DFT results

YZrSn2 (space group Pm) by vdW-DF-cx -> average volume per atom 24.5 Å^3/atom
rhombohedral Be2FrBO3F2 (space group R32), biaxially strained by +1% in the (0001) plane by r2SCAN -> calculated energy gap 6.22 eV
orthorhombic Na3HF2 (space group Immm), uniaxial strain ∥ [001]: +1.6% by GW (G0W0 from r2SCAN) -> calculated minimum direct energy gap 9.230 eV
orthorhombic FeV2 (space group Fddd) by PBEsol+DMFT -> calculated energy gap 0.00 eV
monoclinic SrBaF2 (space group C2/m) by PBEsol -> average volume per atom 27.5 Å^3/atom
monoclinic TlCl2Br (space group Cm) by HSE06+D3 -> shortest Tl–X distance (X in the first shell) 2.595 Å, distance from thallium to the furthest atom in its first coordination sphere 2.731 Å
tetragonal GaAlCs2F8 (space group I4/mmm) by PBEsol -> formation energy -3.07 eV per atom
monoclinic Al2Ni2Ba (space group C2/m) by OFR2 (remark: doubtful: it includes the strain energy of another functional's geometry) -> formation energy -0.31 eV per atom
monoclinic InCd2CuSe4 (space group Cm) by HISS -> calculated minimum direct energy gap 1.189 eV; vs lab value: InCd2CuSe4 (alloy, F-43m): band gap 1.05 eV
tetragonal TaSi2 (space group P4/nmm) by r2SCAN -> bulk resistivity at room temperature 21.0 μΩ cm; vs lab value: TaSi2 (P6222): resistivity 46 μΩ cm (silicide on bulk Si)
monoclinic ScYNa2Se2S2 (space group P2/m) by optPBE-vdW -> bulk modulus 46 GPa
monoclinic CdMgSr4P2As2 (space group Pm) by PBEsol -> formation energy -0.94 eV per atom
tetragonal GaSc2YC (space group P4/mmm) by r2SCAN -> volumetric mass density 4.431 g/cm^3, mean nearest-neighbor separation 2.470 Å, cell parameter a 4.507 Å, c 4.807 Å, average distance from the C site to its 6 nearest neighbors 2.303 Å
monoclinic MgCaSrSe3 (space group C2/c) by r2SCAN -> calculated energy gap 2.78 eV
trigonal Hg6SSe2Te3 (space group P3m1) by Stillinger-Weber (force field) -> bulk modulus 48 GPa
monoclinic Ga2AlInTeSe3 (space group Cm) by rVV10 -> minimum optical phonon frequency ω_min at the Γ point (imaginary modes negative) 44.27 cm-1